Calculations on orthorhombic VMnCoNi [No. 47] with MACE-MPA-0 (machine-learned potential) yield a VRH shear modulus G of 105.3 GPa, a VRH-averaged elastic modulus E of 262.2 GPa, a Poisson's ratio ν_H in the Hill approximation of 0.245, a polycrystalline P-wave velocity of 6.192 km s⁻¹, an aggregate shear-wave velocity V_S of 3.601 km s⁻¹ and a θ_D from the mean sound velocity of 528.2 K.
Calculations on monoclinic BaTiS4 [No. 15] with MACE-MPA-0 (machine-learned potential) yield a VRH shear modulus G of 10.04 GPa, a VRH-averaged elastic modulus E of 27.60 GPa, a Poisson's ratio ν_H in the Hill approximation of 0.374, a polycrystalline P-wave velocity of 3.998 km s⁻¹, an aggregate shear-wave velocity V_S of 1.794 km s⁻¹ and a θ_D from the mean sound velocity of 198.9 K.
Calculations on rhombohedral MgY2Te4 [No. 166] (keeping the MgBi2Te4 lattice) with r²SCAN+D3(BJ) yield a VRH shear modulus G of 17.74 GPa, a VRH-averaged elastic modulus E of 44.08 GPa, a second-order elastic constant C11 of 69.07 GPa, a second-order elastic constant C12 of 18.17 GPa and a second-order elastic constant C13 of 12.49 GPa.
With MACE-MPA-0 (machine-learned potential), we obtain for tetragonal Ti2Si3C5 [No. 119] a VRH shear modulus G of 68.91 GPa, a VRH-averaged elastic modulus E of 182.4 GPa, a second-order elastic constant C11 of 322.9 GPa, a second-order elastic constant C12 of 45.81 GPa, a second-order elastic constant C13 of 137.3 GPa and a second-order elastic constant C33 of 265.8 GPa.
Calculations on orthorhombic Nb6Mg3Ag [No. 38] with PET-OMat-S (machine-learned potential) yield a VRH shear modulus G of 39.69 GPa, a VRH-averaged elastic modulus E of 104.0 GPa, a Poisson's ratio ν_H in the Hill approximation of 0.310, a polycrystalline P-wave velocity of 4.752 km s⁻¹, an aggregate shear-wave velocity V_S of 2.491 km s⁻¹ and a θ_D from the mean sound velocity of 310.0 K.
With r²SCAN, we obtain for tetragonal Sr4BaO5 [No. 87] a VRH shear modulus G of 53.52 GPa, a VRH-averaged elastic modulus E of 133.7 GPa, a second-order elastic constant C11 of 165.5 GPa, a second-order elastic constant C12 of 52.78 GPa and a second-order elastic constant C13 of 48.26 GPa.
Calculations on tetragonal Pt3Ag2Cu2 [No. 107] with SevenNet-0 (machine-learned potential) yield a VRH shear modulus G of 46.33 GPa, a VRH-averaged elastic modulus E of 126.5 GPa, a second-order elastic constant C11 of 247.4 GPa, a second-order elastic constant C12 of 103.8 GPa, a second-order elastic constant C13 of 140.2 GPa and a second-order elastic constant C33 of 164.6 GPa.
Calculations on tetragonal CsKNa2Te2 [No. 119] with MACE-MPA-0 (machine-learned potential) yield a VRH shear modulus G of 7.42 GPa, a VRH-averaged elastic modulus E of 19.34 GPa, a highest Γ-point phonon frequency of the simulation cell of 178.2 cm⁻¹, an E − E(P4mm ordering) of -2.163 meV per atom, a Poisson's ratio ν_H in the Hill approximation of 0.302 and a polycrystalline P-wave velocity of 2.764 km s⁻¹.
Calculations on orthorhombic W3Nb3Pt2 [No. 25] with PET-OMat-S (machine-learned potential) yield a VRH shear modulus G of 92.41 GPa, a VRH-averaged elastic modulus E of 245.6 GPa, a Poisson's ratio ν_H in the Hill approximation of 0.329, a polycrystalline P-wave velocity of 4.892 km s⁻¹, an aggregate shear-wave velocity V_S of 2.472 km s⁻¹ and a θ_D from the mean sound velocity of 322.5 K.
Calculations on orthorhombic In4NP2Sb [No. 25] with PET-MAD-S 1.6 (machine-learned potential) yield a VRH shear modulus G of 27.47 GPa, a VRH-averaged elastic modulus E of 72.84 GPa, a Poisson's ratio ν_H in the Hill approximation of 0.326, a calculated Vickers hardness (empirical relation) of 4.147 GPa, a polycrystalline P-wave velocity of 4.388 km s⁻¹ and an aggregate shear-wave velocity V_S of 2.230 km s⁻¹.
Calculations on orthorhombic tin dioxide (SnO2) [No. 61] with PBEsol yield a VRH shear modulus G of 71.63 GPa, a VRH-averaged elastic modulus E of 187.9 GPa, a Poisson's ratio ν_H in the Hill approximation of 0.311, a polycrystalline P-wave velocity of 6.327 km s⁻¹, an aggregate shear-wave velocity V_S of 3.312 km s⁻¹ and a θ_D from the mean sound velocity of 471.8 K. Experimentally, SnO2 (P42/mnm) has a shear modulus of 101.7 GPa, a Young's modulus of 262 GPa (single crystal, Voigt-Reuss-Hill average of ultrasonic elastic constants), a longitudinal speed of sound of 6.91 km/s (polycrystal, ultrasonic) and a transverse speed of sound of 3.809 km/s (single crystal, Voigt-Reuss-Hill average of ultrasonic elastic constants). Experimentally, SnO2 (rutile, P42/mnm) has a Poisson's ratio of 0.294 (298 K, Hill average from single-crystal constants, ultrasonic pulse) and a Debye temperature of 554.8 K (298 K, from elastic constants, Hill average of measured single-crystal constants).
With MACE-MPA-0 (machine-learned potential), we obtain for orthorhombic CrSn2TaO8 [No. 71] a VRH shear modulus G of 94.55 GPa, a VRH-averaged elastic modulus E of 244.1 GPa, a Poisson's ratio ν_H in the Hill approximation of 0.291, a polycrystalline P-wave velocity of 6.794 km s⁻¹, an aggregate shear-wave velocity V_S of 3.689 km s⁻¹ and a θ_D from the mean sound velocity of 536.5 K.
With PET-OMat-S (machine-learned potential), we obtain for tetragonal K2BrI [No. 123] a VRH shear modulus G of 6.35 GPa, a VRH-averaged elastic modulus E of 16.09 GPa, a second-order elastic constant C11 of 19.65 GPa, a second-order elastic constant C12 of 10.72 GPa, a second-order elastic constant C13 of 4.24 GPa and a second-order elastic constant C33 of 26.06 GPa.
With SevenNet-l3i5 (machine-learned potential), we obtain for trigonal cobalt metaphosphate (CoP2O6) [No. 162] (keeping the CoAs2O6 lattice) a VRH shear modulus G of 39.79 GPa, a VRH-averaged elastic modulus E of 101.3 GPa, a second-order elastic constant C11 of 185.8 GPa, a second-order elastic constant C12 of 108.9 GPa, a second-order elastic constant C13 of -4.90 GPa and a second-order elastic constant C33 of 140.3 GPa.
With MACE-MPA-0 (machine-learned potential), we obtain for monoclinic Mg2LuSbO6 [No. 12] a VRH shear modulus G of 68.62 GPa, a VRH-averaged elastic modulus E of 179.9 GPa, a Poisson's ratio ν_H in the Hill approximation of 0.311, a polycrystalline P-wave velocity of 6.395 km s⁻¹, an aggregate shear-wave velocity V_S of 3.352 km s⁻¹ and a θ_D from the mean sound velocity of 487.5 K.
Calculations on triclinic TaNb2MoC4 [No. 2] (P-1 configuration) with PBEsol yield a VRH shear modulus G of 210.5 GPa, a VRH-averaged elastic modulus E of 520.0 GPa, a highest Γ-point phonon frequency of the simulation cell of 701.1 cm⁻¹, a Poisson's ratio ν_H in the Hill approximation of 0.235, a polycrystalline P-wave velocity of 7.872 km s⁻¹ and an aggregate shear-wave velocity V_S of 4.630 km s⁻¹.
Calculations on hexagonal ScAl2B6 [No. 191] with MACE-MPA-0 (machine-learned potential) yield a VRH shear modulus G of 111.8 GPa, a VRH-averaged elastic modulus E of 284.4 GPa, a second-order elastic constant C11 of 435.1 GPa, a second-order elastic constant C12 of 136.4 GPa, a second-order elastic constant C13 of 96.69 GPa and a second-order elastic constant C33 of 358.1 GPa.
With PET-OMat-S (machine-learned potential), we obtain for orthorhombic YCoAl2 [No. 63] a VRH shear modulus G of 42.82 GPa, a VRH-averaged elastic modulus E of 110.3 GPa, a Poisson's ratio ν_H in the Hill approximation of 0.288, a polycrystalline P-wave velocity of 5.512 km s⁻¹, an aggregate shear-wave velocity V_S of 3.010 km s⁻¹ and a θ_D from the mean sound velocity of 383.3 K.
With SevenNet-l3i5 (machine-learned potential), we obtain for monoclinic Ca2CuWO6 [No. 12] a VRH shear modulus G of 38.74 GPa, a VRH-averaged elastic modulus E of 102.6 GPa, a Poisson's ratio ν_H in the Hill approximation of 0.324, a polycrystalline P-wave velocity of 5.161 km s⁻¹, an aggregate shear-wave velocity V_S of 2.634 km s⁻¹ and a θ_D from the mean sound velocity of 377.7 K.
Calculations on Zr2FeSi2 [C2/m] with PET-OMat-S (machine-learned potential) yield a VRH shear modulus G of 96.87 GPa, a VRH-averaged elastic modulus E of 240.7 GPa, a Poisson's ratio ν_H in the Hill approximation of 0.242, a polycrystalline P-wave velocity of 6.853 km s⁻¹, an aggregate shear-wave velocity V_S of 3.996 km s⁻¹ and a θ_D from the mean sound velocity of 522.4 K.
With PET-OMat-S (machine-learned potential), we obtain for CaMnCl6 [R-3] a VRH shear modulus G of 11.63 GPa, a VRH-averaged elastic modulus E of 28.78 GPa, a second-order elastic constant C11 of 30.48 GPa, a second-order elastic constant C12 of 4.66 GPa, a second-order elastic constant C13 of 15.25 GPa and a second-order elastic constant C33 of 41.72 GPa.
Calculations on orthorhombic Ca3PbH2 [No. 63] with SevenNet-l3i5 (machine-learned potential) yield a VRH shear modulus G of 18.20 GPa, a VRH-averaged elastic modulus E of 46.22 GPa, a Poisson's ratio ν_H in the Hill approximation of 0.270, a polycrystalline P-wave velocity of 3.803 km s⁻¹, an aggregate shear-wave velocity V_S of 2.135 km s⁻¹ and a θ_D from the mean sound velocity of 249.3 K.
Calculations on triclinic Hg2SnGeBi3P [No. 1] with PET-MAD-S 1.6 (machine-learned potential) yield a VRH shear modulus G of 11.65 GPa, a VRH-averaged elastic modulus E of 31.31 GPa, a Poisson's ratio ν_H in the Hill approximation of 0.344, a polycrystalline P-wave velocity of 2.484 km s⁻¹, an aggregate shear-wave velocity V_S of 1.213 km s⁻¹ and a θ_D from the mean sound velocity of 126.8 K.
With EAM (force field), we obtain for tetragonal FeNi5Al2 [No. 139] a VRH shear modulus G of 36.88 GPa, a VRH-averaged elastic modulus E of 98.00 GPa, a second-order elastic constant C11 of 156.3 GPa, a second-order elastic constant C12 of 42.84 GPa, a second-order elastic constant C13 of 85.16 GPa and a second-order elastic constant C33 of 118.9 GPa.
With PET-MAD-S 1.6 (machine-learned potential), we obtain for rhombohedral In5GaAlN7 [No. 160] a VRH shear modulus G of 99.61 GPa, a VRH-averaged elastic modulus E of 256.7 GPa, a second-order elastic constant C11 of 348.7 GPa, a second-order elastic constant C12 of 158.9 GPa, a second-order elastic constant C13 of 96.96 GPa and a second-order elastic constant C33 of 418.0 GPa.
Calculations on MgNbRuAl [F-43m] with PET-OMat-S (machine-learned potential) yield a VRH shear modulus G of 66.34 GPa, a VRH-averaged elastic modulus E of 173.4 GPa, a second-order elastic constant C11 of 201.1 GPa, a second-order elastic constant C12 of 123.8 GPa, a second-order elastic constant C44 of 95.31 GPa and a Poisson's ratio ν_H in the Hill approximation of 0.307.
With PET-OMat-S (machine-learned potential), we obtain for rhombohedral Mg2Mn2S3Se [No. 166] (remark: not the ground state) a VRH shear modulus G of 39.94 GPa, a VRH-averaged elastic modulus E of 99.82 GPa, a second-order elastic constant C11 of 118.5 GPa, a second-order elastic constant C12 of 35.13 GPa, a second-order elastic constant C13 of 41.04 GPa and a second-order elastic constant C33 of 127.8 GPa.
With HSE06, we obtain for cubic TaIrCu4 [No. 216] a VRH shear modulus G of 91.03 GPa, a VRH-averaged elastic modulus E of 240.0 GPa, a second-order elastic constant C11 of 369.6 GPa, a second-order elastic constant C12 of 145.0 GPa, a second-order elastic constant C44 of 79.09 GPa and a Poisson's ratio ν_H in the Hill approximation of 0.318.
Calculations on K2InBiI6 [R3] with PET-MAD-S 1.6 (machine-learned potential) yield a VRH shear modulus G of 3.86 GPa, a VRH-averaged elastic modulus E of 10.52 GPa, a second-order elastic constant C11 of 18.51 GPa, a second-order elastic constant C12 of 11.90 GPa, a second-order elastic constant C13 of 10.87 GPa and a second-order elastic constant C33 of 13.70 GPa.
With MACE-MPA-0 (machine-learned potential), we obtain for tetragonal Hf2TaRu [No. 123] a VRH shear modulus G of 54.02 GPa, a VRH-averaged elastic modulus E of 146.8 GPa, a second-order elastic constant C11 of 254.2 GPa, a second-order elastic constant C12 of 129.9 GPa, a second-order elastic constant C13 of 136.2 GPa and a second-order elastic constant C33 of 241.6 GPa.
With PET-OMat-S (machine-learned potential), we obtain for TiRuRhIn [F-43m] a VRH shear modulus G of 81.86 GPa, a VRH-averaged elastic modulus E of 213.7 GPa, a second-order elastic constant C11 of 283.8 GPa, a second-order elastic constant C12 of 132.1 GPa, a second-order elastic constant C44 of 86.15 GPa and a Poisson's ratio ν_H in the Hill approximation of 0.305.
Calculations on β-cristobalite silica [No. 122] with rigid-ion Morse (force field) (remark: doubtful) yield a VRH shear modulus G of 53.05 GPa, a VRH-averaged elastic modulus E of 140.2 GPa, a second-order elastic constant C11 of 220.1 GPa, a second-order elastic constant C12 of 60.67 GPa, a second-order elastic constant C13 of 111.5 GPa and a second-order elastic constant C33 of 169.2 GPa. Measurements on SiO2 (amorphous) find a Young's modulus of 73 GPa (bulk). Measurements on SiO2 (amorphous, vitreous) find a shear modulus of 31 GPa (298 K).